compound & symmetry & system & method & remark & result & experiment \\
\hline
Ge$_{6}$SSe$_{3}$Te$_{2}$ & P1, triclinic & antimony atom occupying a tellurium lattice site (site 2 of 2), 1/8 substitution & hybrid DFT (HSE06) & - & calculated widest gap in the density of states around E$_{F}$ 0.489 eV; calculated HOMO-LUMO gap 0.000 eV & - \\
CuCsSe$_{4}$ & P2$_{1}$2$_{1}$2$_{1}$, orthorhombic & - & hybrid DFT (HSE06) & - & calculated widest gap in the density of states around E$_{F}$ 1.474 eV; calculated HOMO-LUMO gap 1.474 eV & - \\
K$_{2}$S$_{3}$ & Cmc2$_{1}$, orthorhombic & - & hybrid DFT (HSE06) & - & cell length a 7.328 angstrom; lattice constant b 10.12 angstrom; c-axis lattice parameter 7.559 angstrom; calculated density 2.066 g/cc; average nearest-neighbor distance ⟨d$_{NN}$⟩ 2.514 angstrom; closest atom–atom distance 2.071 angstrom & a = 7.309, b = 9.914, c = 7.473 Å (diffraction, on the paper's own axes), density 2.102 g/cm³ \\
GeP & - & neutral phosphorus vacancy defect in a sheet, 48 atoms per supercell & DFT (r2SCAN) & - & thickness between the outermost atoms 4.714 angstrom; mean outward displacement of first-shell atoms from the defect site -0.149 angstrom; maximum host-atom displacement Δr$_{max}$ 0.197 angstrom & - \\
CoNbB$_{2}$ & Pnma, orthorhombic & rhodium atom occupying a cobalt lattice site, 1/8 substitution & DFT (PBEsol) & - & substitutional energy 0.76 eV & - \\
SnCu$_{2}$MgTe$_{4}$ & P$\bar{4}$2m, tetragonal & - & hybrid DFT (HSE06) & doubtful: the average over energy may be far from the value at the Fermi level itself, and can even change the other way & DOS within ~0.4 eV of E$_{F}$ 0.094 states/eV per atom & - \\
scheelite-type MoSrO$_{4}$ & - & vanadium atom occupying a strontium lattice site, 1/8 substitution & HISS & - & calculated widest gap in the density of states around E$_{F}$ 3.757 eV; calculated HOMO-LUMO gap 3.757 eV; M$_{tot}$ per cell 3 μB; largest on-site spin moment 2.461 μB & - \\
Cu$_{2}$AgCo$_{3}$ & Cm, monoclinic & ruthenium atom occupying a cobalt lattice site (next to 4 Ag, 5 Co and 3 Cu), 1/18 substitution & DFT (PBEsol) & - & substitutional energy 0.62 eV & - \\
Ga$_{5}$Ge(010) surface & Cmmm, orthorhombic & thickness t = 11.9 Å & hybrid DFT (HSE06) & - & WF 4.34 eV & - \\
Ir$_{3}$Mo & P6$_{3}$/mmc, hexagonal & zinc atom occupying an iridium lattice site, 1/18 substitution & r²SCAN+SOC & doubtful: it includes the strain energy of another functional's geometry & substitutional energy 0.70 eV & - \\
MoHfGe(100) surface & Pnma, orthorhombic & thickness t = 10.4 Å & BEEF-vdW & doubtful: it includes the strain energy of another functional's geometry & E$_{surf}$ 2.75 J/m² & - \\
ZnCsAs(11$\bar{2}$0) surface & P$\bar{6}$m2, hexagonal & thickness t = 8.4 Å & DFT (r2SCAN) & - & conduction band minimum below the vacuum level 1.82 eV & - \\